Simulation summary

| Compound | Space group | System | Method | Mean atomic volume [Å^3/atom] | observed |
|---|---|---|---|---|---|
| Cd$_4$SSe$_2$Te | #156 | - | LDA | 28 | - |
| Li$_7$TaO$_6$ | #146 | - | MACE-MPA-0 (machine-learned potential) | 10 | - |
| InGaScAlO$_6$ | #146 | uniaxial strain ε = -1.5% along [0001] | MACE-MPA-0 (machine-learned potential) | 11 | - |
| Cu$_2$PH | #187 | pressure: 6 GPa | AM05 | 13 | - |
| TaGe | P63/mmc | - | SevenNet-l3i5 (machine-learned potential) | 22 | - |
| Zn$_2$PbTe$_3$ | #156 | - | LDA | 31 | - |
| BeHg$_2$Zn | #4 | uniaxial strain ε = -1% along [001] | PBEsol | 18 | - |
| Pd$_4$GeSi | #59 | pressure: 6 GPa | r2SCAN | 14 | - |
| alpha-alane (aluminum trihydride) | - | (10$\bar{1}$0) biaxial strain, ε = -1.5% | PBEsol | 8 | unstrained AlH3 (Pnnm): volume 9.52 Å³/atom (293 K, diffraction) |
| hexagonal cadmium(II) selenide | - | - | LAK | 30 | volume 28.05 Å³/atom (diffraction) |
| Ti$_3$MoN$_2$ | #44 | uniaxial strain ε = -0.75% along [010] | r2SCAN | 12 | - |
| NiAs-type PtSb | - | (11$\bar{2}$0) biaxial strain, ε = +1% | PBE | 22 | unstrained PtSb (P63/mmc): volume 20.20 Å³/atom (diffraction) |
| InGaAlP$_3$ | #156 | relaxed from P3m1 polymorph 1 | GFN1-xTB (tight binding) | 23 | - |
| Sr$_2$TiTaO$_6$ | #123 | - | PBEsol | 12 | - |
| AlB$_2$N$_2$P | #8 | - | rVV10 | 14 | - |
| Ta$_3$Nb$_3$C$_4$ | #156 | - | r2SCAN | 13 | - |